PBEsol gives Ca5OS4 (space group I4/mmm, tetragonal) a hole mass (harmonic mean over directions) of 0.524 m_e. revTPSS predicts that NbVP2 (space group Imm2) (-3% biaxial strain in the (001) plane) has a density of states within about 0.2 eV of the Fermi level of 0.265 states/eV per atom and a mean Fermi velocity of 2.840 10⁵ m/s. PBEsol predicts that scandium orthoaluminate (space group Cm, monoclinic) (same cell size and shape as InAlO3) has a mean distance to the nearest neighbour of 1.901 Å and a mean distance from the Sc site to its first shell of neighbours of 2.138 Å. PBE gives TaCo6GeSi (space group P-6, hexagonal) ((0001)-layered antiferromagnetic order) (remark: doubtful: it includes the strain energy of another functional's geometry) an energy relative to the ferromagnetic start of 11.42 meV per Co atom. r2SCAN predicts that ZrCr2CN2 (space group I4mm, tetragonal) (ε_biax = -2.4% in the (001) plane) has a density of states within about 0.2 eV of the Fermi level of 0.413 states/eV per atom, a spin polarisation near the Fermi level of 63.56 %, a largest spin moment on one atom of 2.812 μB, an energy relative to the unstrained cell of 23.61 meV/atom and a mean in-plane stress, positive in tension of -15.79 GPa. rev-vdW-DF2 gives SnCdGe2O4 (space group I4mm, tetragonal) a theoretical smallest direct gap of 1.006 eV. r2SCAN gives rock-salt indium mononitride (space group Fm-3m, cubic) a volume of 12.6 Å³ per atom. Measurements on InN (P63mc) find a volume of 15.39 Å³/atom (diffraction). r2SCAN predicts that Al3As2Sb (space group P3m1, trigonal) (ε_biax = -0.5% in the (0001) plane) has a theoretical band gap of 0.85 eV. HSE06@PBE gives K4ZnBiAs (space group R3m) (+1% biaxial strain in the (10-10) plane) a theoretical smallest direct gap of 0.935 eV. HSE06 gives lithium vanadium fluoride (LiVF3) (space group P63/mmc, hexagonal) (remark: not the ground state) a theoretical band gap of 2.53 eV. HSE06 gives PbHfSrBaO6 (space group Pmmm, orthorhombic) (same cell size and shape as BaSrHfTiO6) a theoretical band gap of 3.94 eV. PBEsol predicts that CoFeN2 (space group P-4m2) (+2.4% biaxial strain in the (001) plane) has a lowest optical phonon at the zone centre (negative if imaginary) of 128.6 cm⁻¹. PBE+U predicts that cobalt bismuth vanadium oxide (CoBi2VO6) (space group C2/c, monoclinic) has a lattice constant a of 9.716 Å, a lattice constant b of 5.562 Å, a lattice constant c of 9.897 Å and a β of the conventional cell of 109.1 °. r2SCAN predicts that Mg2GeSiO6 (space group R3) has a volume of 9.2 Å³ per atom. r2SCAN gives Fe2Co3Ni3 (space group P4mm) (+1% uniaxial strain along [001]) a magnetic moment of 1.63 μB per atom. PBEsol predicts that ordered MnSe0.5Te0.5 (space group P2/m, monoclinic) ([001] axis strained uniaxially by -1.5%) has a magnetic moment of 0.00 μB per atom.